With GFN1-xTB (tight binding), we obtain for rhombohedral InGa2P3 (R3, #146) an atomic volume of 23 Å^3/atom.
Calculations on cuprite Cu2O with PBE yield an atomic volume of 13 Å^3/atom. In experiments on it, the volume is 12.97 Å³/atom (diffraction).
Calculations on orthorhombic SrRuO3 (Imma, #74) (shear strain of +1.5% between the [010] and [100] directions) with PET-OMat-S (machine-learned potential) yield a ΔE vs. the undeformed cell of 0.104 meV per atom and a σ_shear of 0.196 GPa.
With LDA, we obtain for VS2 (P-3m1) an atomic volume of 15 Å^3/atom.
Calculations on hexagonal Ag2AuNbO4 (P-6m2, #187) (lattice fixed to that of Na2AuNbO4) with PBEsol yield a calculated bandgap of 0.0 eV.
With PBEsol, we obtain for HFeO2 (P-1) (at 6 GPa) an a-axis lattice constant of 4.748 angstrom, a b-axis lattice constant of 4.830 angstrom, a lattice parameter c of 6.057 angstrom, a crystallographic density Dx of 4.480 g/cm3 and a nearest-neighbor distance averaged over all atoms of 1.546 angstrom. Experiment gives HFeO2 (goethite (α), Pnma) at ambient pressure a density of 4.3 g/cm³ (natural mineral).
Calculations on BaH2 (Pnma) with PBEsol yield a calculated Eg (direct) of 3.238 eV.
With PBE, we obtain for rhombohedral KIO3 (R3m) (started as R3m) a calculated Eg (direct) of 2.386 eV. Experimentally, KIO3 (P1) has an optical gap of 4.02 eV (single crystal, 298 K, optical absorption edge).